compound, space group, case, method, remark, result, experiment
D019 WCo3, P63/mmc, dilute Ba dopant, DFT-r2SCAN, it replaces W, solution enthalpy at the solid solubility limit 5.44 eV; relaxation volume ΔV_rel 11.4 Å³ per solute atom, -
Y2SnSe4, C2/m, "(100) surface, ending in half a plane of Sn over Se", r2SCAN+rVV10, -, tensile surface stress τ averaged over in-plane directions 0.1 N/m, -
(201)-oriented Sc4S3 surface, Cmmm, Sc4S3 termination above Sc4S3, DFT-r2SCAN, -, E_surf 0.72 J m-2, -
Li5La5Si4N12, P-4b2, "Li vacancy, site 8i at 0.12 0.29 0.14", DD-RSH-CAM, further charges may be stable, (-/0) defect level above the top of the valence band 0.85 eV; (-/0) defect level below the bottom of the conduction band 3.14 eV, -
CaCN2 (calcium cyanamide), Pnma, "(100) face, N termination above Ca", DFT-r2SCAN, -, energy of occupied surface states above the valence band maximum 0.25 eV; energy of the lowest unoccupied surface state below the CBM 0.34 eV; tensile surface stress τ averaged over in-plane directions -0.5 N/m, -
KCaF3, Pnma, "F vacancy, site 4c at 0.47 0.25 0.58", DFT-HSE06, -, (0/+) defect level above the top of the valence band 6.99 eV; (0/+) defect level below the bottom of the conduction band 1.97 eV; (-/0) defect level above the top of the valence band 8.40 eV; (-/0) defect level below the bottom of the conduction band 0.57 eV, -
chalcopyrite ZnSiP2, I-42d, Si vacancy, DFT-HSE06, further charges may be stable, (+/2+) defect level above the top of the valence band 0.47 eV; (+/2+) defect level below the bottom of the conduction band 1.52 eV; (0/+) defect level above the top of the valence band 0.77 eV; (0/+) defect level below the bottom of the conduction band 1.21 eV; (3-/0) defect level above the top of the valence band 1.87 eV; (3-/0) defect level below the bottom of the conduction band 0.12 eV, -
(10-17)-oriented Bi2SnTe4 surface, R-3m, "a half layer of Bi2SnTe2 termination above Te, from the bulk band edges", r2SCAN+rVV10, -, E_vac − E_CBM 4.09 eV, -
(010)-oriented AsPO5 surface, P212121, O termination above O and As, DFT-r2SCAN, -, outward relaxation of surface O atoms relative to the slab center 0.00 Å, -
(110)-oriented GdY15O24 surface, C2, "YO2 termination above Y2O2, YO2 and Y, from the bulk band edges", DFT-r2SCAN, -, E_vac − E_CBM 0.68 eV, -
YOF (yttrium oxyfluoride), R-3m, "yttrium-vacancy-assisted migration of yttrium-site beryllium, rhombohedral, q = -4", DFT-r2SCAN, "The guest and the vacancy have formal charges of one sign, so they may repel, and be kept together only by the definition; The lowest form's or the saddle's largest moves, in the smaller cell and then in HSE06, add up to over 0.8 Å, so HSE06's value is less sure", migration barrier in the (0 0 1) plane 2.43 eV; upper bound on the 3D migration barrier 3.21 eV, -
GaAl3N4, Cm, "nitrogen vacancy hopping, ion charge: -3, path: the easiest that leads in all three directions", r2SCAN on a learned potential's paths, -, E_m (3D) 3.39 eV, -
(001)-oriented LaRhSi2 surface, Cmcm, LaRhSi2 termination above LaRhSi2, DFT-r2SCAN, -, outward relaxation of surface La atoms relative to the slab center -0.04 Å; outward relaxation of surface Rh atoms relative to the slab center 0.01 Å, -
burpalite (Na2CaZrSi2O7F2), -, "substitutional phosphorus on the silicon site, on the 4e position, fractional coordinates 0.1, 0.12, 0.67", r2SCAN with HSE06 band edges, further charges may be stable, (-/+) defect level above the top of the valence band 5.08 eV; (-/+) defect level below the bottom of the conduction band 1.65 eV, -
baddeleyite (zirconium dioxide), -, tantalum–hydrogen defect pair (Ta_Zr–H_i), PBE0, -, (0/2+) defect level above the top of the valence band 4.10 eV; (-/0) defect level above the top of the valence band 5.29 eV, -
CePdTl, P-62m, -, DFT-r2SCAN, -, average volume per atom 23.9 Å³ per atom, volume = 23.44 Å³/atom (diffraction)
(100)-oriented SrSnS3 surface, Pnma, S termination above Sr, DFT-r2SCAN, -, calculated surface band gap 0.55 eV, -
BaSe2 (barium diselenide), C2/c, barium vacancy, r2SCAN+rVV10 with HSE06 band edges, further charges may be stable, number of unpaired electrons in the +2 charge state 0.00; number of unpaired electrons in the +1 charge state 1; number of unpaired electrons in the 0 charge state 2; number of unpaired electrons in the -1 charge state 1; number of unpaired electrons in the -2 charge state 0.00, -
(100)-oriented ullmannite-type IrSbSe surface, -, SbSe termination above 2 Ir, DFT-r2SCAN, -, energy of occupied surface states above the valence band maximum 0.47 eV; energy of the lowest unoccupied surface state below the CBM 0.48 eV; tensile surface stress τ averaged over in-plane directions -0.1 N/m, -
(001)-oriented Sc5S7 surface, C2/m, S termination above Sc, DFT-r2SCAN, -, WF 4.56 eV, -
Ba3As2P4O16, C2/c, arsenic self-interstitial, r2SCAN with HSE06 band edges, further charges may be stable, number of unpaired electrons in the +3 charge state 0.00; number of unpaired electrons in the +2 charge state 1; number of unpaired electrons in the +1 charge state 0.00; number of unpaired electrons in the 0 charge state 1; number of unpaired electrons in the -1 charge state 0.00; number of unpaired electrons in the -3 charge state 0.00, -
C5H6AgNO3, P21/c, -, DFT-HSE06, -, calculated monolayer bandgap E_g 4.57 eV, -
CaSn4Te5, I4/mmm, "(001) surface, ending in SnTe over SnTe and CaTe", r2SCAN+rVV10, -, outward relaxation of surface Te atoms relative to the slab center -0.05 Å; outward relaxation of surface Sn atoms relative to the slab center -0.18 Å, -
GeAt4O12, P-1, "substitutional terbium on the astatine site, site multiplicity 2, Wyckoff letter i, coordinates 0.01, 0.72, 0.33", DFT-HSE06, further charges may be stable; 4f levels left out, (2-/0) defect level above the top of the valence band 1.45 eV; (2-/0) defect level below the bottom of the conduction band 1.85 eV, -